Computed values

| formula | space group | case | theory | remark | result | lab value |
|---|---|---|---|---|---|---|
| Ga1 S1 | R-3m, #166 | under uniaxial strain of -1.2% in the [11-20] direction | B3PW91 | - | calculated band gap 2.94 eV | Ga1 S1 (3-layer polytype, R-3m): band gap 2.55 eV (film, room-temperature photoluminescence) |
| Cr1 F6 Pb1 | Fm-3m, #225 | - | PBEsol | - | density of states within about 0.2 eV of the Fermi level 1.007 states/eV per atom; spin polarisation near the Fermi level 100 %; shear modulus (Hill average) 17.81 GPa; Young's modulus (Hill average) 48.29 GPa; elastic constant C11 135.8 GPa; elastic constant C12 15.74 GPa | - |
| Ti2CSn MAX phase | P63/mmc | - | vdW-DF-cx | - | calculated band gap 0.00 eV | - |
| Cd1 O3 Zr1 | R-3c, #167 | - | PBEsol | without LO-TO splitting | highest zone-center phonon frequency 750 cm⁻¹ | - |
| Ca2 Si1 Te4 | P2/m, #10 | - | r2SCAN-L | - | density of states within about 0.4 eV of the Fermi level 0.483 states/eV per atom | - |
| Hg5 Mg1 Te6 | P3m1, #156 | under uniaxial strain of +1.5% in the [11-20] direction | r²SCAN | - | energy relative to the unstrained cell 0.793 meV/atom; uniaxial stress, positive in tension 0.511 GPa | - |
| Bi1 S3 Sc1 Se2 Sn2 | Cm, #8 | +3.6% (001) biaxial strain | HSE06 | - | longest distance from Sc to its first shell of neighbours 2.977 Å | - |
| Cu1 S2 Sc5 Se6 | R3m, #160 | - | PBEsol | - | volume 22.7 Å³ per atom | - |